Simulation summary

Measurements on FeO (Fm-3m) find an ordered moment of 4.03 μB (for Fe, for the composition Fe₀.₉₉O, at 8 K, by neutron diffraction, on a powder).
Task: estimate the revPBE result for FeO (iron(II) oxide) (I-4m2) (at 6 gigapascals).
Answer: D(E) averaged from about 0.4 eV below to about 0.4 eV above EF 0.988 states/eV per atom and largest on-site spin moment 2.554 μB

Task: estimate the GGA-PBEsol result for Sr2ZrTiO6 (P4mm) (at 2 gigapascals).
Answer: volume change -1.336 %

As measured, Co0.75Mn0.25 (alloy, Fm-3m) has an ordered moment of 0.6 μB (for Co, average moment).
Task: estimate the GGA-PBE result for MnCo3 (Pm-3m).
Answer: D(E) averaged from about 0.2 eV below to about 0.2 eV above EF 1.364 states/eV per atom, average Fermi velocity 2.771 10⁵ m/s, degree of spin polarisation around EF 36.78 % and largest on-site spin moment 2.168 μB

Q: What does PBE+U give for EuFe12Co (Fm-3c)?
A: The largest on-site spin moment is 6.740 μB.

Q: What does DFT-LDA give for Bi2TiAlO6 (P4/mmm) (remark: doubtful: it includes the strain energy of another functional's geometry)?
A: The E_form is -2.31 eV per atom.

Task: estimate the PBE+D2 result for Co6GeSi5 (Pmm2) (-2.25% strain applied along the [001] axis).
Answer: net magnetization 0.22 Bohr magnetons per atom

Task: estimate the r2SCAN meta-GGA result for wurtzite SiGe (P63mc) ((0001)-plane biaxial strain: +1.5%).
Answer: atomic volume 22.0 Å³/atom

In the lab, TlI (Cmcm) shows a band gap of 2.87 eV (single crystal, 2 K, polarised reflectance).
Task: estimate the GW (G₀W₀@PBE) result for TlI (thallium iodide) (P63/mmc).
Answer: computed minimum direct band gap 4.051 eV

Task: estimate the GGA-PBE result for CuGeAs (F-43m).
Answer: atomic volume 18.4 Å³/atom

Q: What does PET-OMAD-S (machine-learned potential) give for cubic cesium lead bromide (+3% [110] uniaxial strain, lateral dimensions fixed) (remark: without LO-TO splitting)?
A: The ω_max(Γ) is 93 cm^-1.

When Mo0.8W0.2S2 (alloy, P63/mmc) is measured, the optical gap is 1.82 eV (monolayer, PL emission energy, photoluminescence).
Task: estimate the GFN1-xTB (tight binding) result for WMo4S10 (Cm).
Answer: computed Eg 1.19 eV

Q: What does MACE-MPA-0 (machine-learned potential) give for MgLu2Ta (Fm-3m)?
A: The atomic volume is 24.1 Å³/atom.

Q: What does PET-OMAD-S (machine-learned potential) give for GeSi5 (P3m1)?
A: The VRH shear modulus G is 48.84 GPa, the E_VRH is 122.7 GPa, the elastic stiffness c11 is 156.5 GPa, the elastic stiffness c12 is 52.11 GPa, the elastic stiffness c13 is 43.48 GPa and the elastic stiffness c33 is 165.1 GPa.

Q: What does GGA-PBE give for Zr3NbC4 (R-3m) (+2.4% strain applied along the [1-100] axis)?
A: The D(E) averaged from about 0.2 eV below to about 0.2 eV above EF is 0.274 states/eV per atom, the strain-induced change in total energy is 8.807 meV/atom and the applied uniaxial stress (σ > 0 for tension) is 9.447 GPa.

Q: What does GGA-PBEsol give for NaIO2F2 (Cmcm) (remark: without LO-TO splitting)?
A: The ω_max(Γ) is 828 cm^-1.

Task: estimate the PW91 result for a sheet of MgZnPI (+3% uniaxial strain in its plane, at right angles to a shortest lattice vector, other dimensions held).
Answer: computed minimum direct band gap 0.976 eV

Task: estimate the GGA-PBE result for Cs2Sn2Br3I3 (Pmmm) (-0.75% biaxial strain in the (001) plane).
Answer: cell parameter a 5.843 Å, unit-cell parameter b 6.101 Å, lattice parameter c 12.68 Å, ρ 4.130 g/cc, average nearest-neighbour interatomic distance 3.251 Å and shortest Cs–X distance (X in the first shell) 4.210 Å

Q: What does GGA-PBEsol give for LiBaAs (P-6m2) ((0001)-plane biaxial strain: -1.2%) (remark: without LO-TO splitting)?
A: The ω_max(Γ) is 379 cm^-1.

Measurements on ZrTiO4 (orthorhombic, Pbcn) find a density of 5.15 g/cm³ (theoretical density from unit cell).
Q: What does GGA-PBEsol give for ZrTiO4 (zirconium titanate) (C2/m)?
A: The cell parameter a is 12.71 Å, the unit-cell parameter b is 3.867 Å, the lattice parameter c is 6.769 Å, the ρ is 4.239 g/cc, the average nearest-neighbour interatomic distance is 1.910 Å and the lattice angle β of the conventional cell is 107.0 °.

In the lab, BaTiO3 (Amm2) shows a volume of 12.85 Å³/atom (diffraction).
Task: estimate the GGA-PBEsol result for BaTiO3 (Amm2).
Answer: atomic volume 12.7 Å³/atom

Task: estimate the GGA-PBE result for TiTaCSi (R3m).
Answer: cell parameter a 3.078 Å, lattice parameter c 19.96 Å, ρ 8.177 g/cc, average nearest-neighbour interatomic distance 2.292 Å, shortest Si–X distance (X in the first shell) 2.766 Å and distance from silicon to the furthest atom in its first coordination sphere 3.078 Å

Q: What does PBE0 give for Rb6AuCuO2 (P-6m2) ((0001)-plane biaxial strain: +3.6%)?
A: The computed minimum direct band gap is 2.672 eV.

Q: What does HSE06 hybrid DFT give for a sheet of FeGaO2Br2 (remark: doubtful)?
A: The ionization potential (IP) is 7.63 eV.

When Fe (Im-3m) is measured, the Debye temperature is 470.2 K (calorimetric, low-temperature heat capacity).
Q: What does GGA-PBE give for bcc iron?
A: The Debye temperature (elastic) is 471.9 K.

Task: estimate the GGA-PBEsol result for Cd2SSe (P3m1) ((0001)-plane biaxial strain: -4.5%).
Answer: cell parameter a 4.015 Å, lattice parameter c 7.150 Å, ρ 5.588 g/cc, average nearest-neighbour interatomic distance 2.513 Å, shortest Cd–X distance (X in the first shell) 2.488 Å and distance from cadmium to the furthest atom in its first coordination sphere 2.602 Å

As measured, MgAl2S4 (Pnma) has an optical gap of 4.33 eV (at 13 K, by optical absorption, on a single crystal).
Task: estimate the GGA-PBEsol result for spinel magnesium thioaluminate ((001)-plane biaxial strain: +0.5%).
Answer: computed Eg 2.37 eV

Q: What does GGA-PBE give for Fe2PtMn9 (P4/mmm) (+3% uniaxial strain along [100])?
A: The D(E) averaged from about 0.4 eV below to about 0.4 eV above EF is 1.436 states/eV per atom.

Experimentally, unstrained LiIO3 (P63) has a volume of 13.44 Å³/atom (diffraction).
Task: estimate the MACE-MPA-0+D3(BJ) (machine-learned potential) result for LiIO3 (P63) (+1% biaxial strain in the (0001) plane).
Answer: atomic volume 13.1 Å³/atom

Q: What does GGA-PBEsol give for Sc4InN5 (Immm)?
A: The cell parameter a is 3.198 Å, the unit-cell parameter b is 4.511 Å, the lattice parameter c is 15.91 Å, the ρ is 5.276 g/cc and the average nearest-neighbour interatomic distance is 2.223 Å.

Task: estimate the r2SCAN meta-GGA result for a sheet of InGaS2 (remark: doubtful).
Answer: EA 4.41 eV

Task: estimate the MACE-MPA-0 (machine-learned potential) result for a 2D sheet of TiSnS4 (under an in-plane biaxial strain of +1.5%).
Answer: wavenumber of the lowest-lying optical phonon at the Brillouin zone centre (negative if imaginary) -141.0 cm^-1

Q: What does SCAN give for CdHgTe2 (R-3m)?
A: The D(E) averaged from about 0.2 eV below to about 0.2 eV above EF is 0.526 states/eV per atom and the average Fermi velocity is 6.670 10⁵ m/s.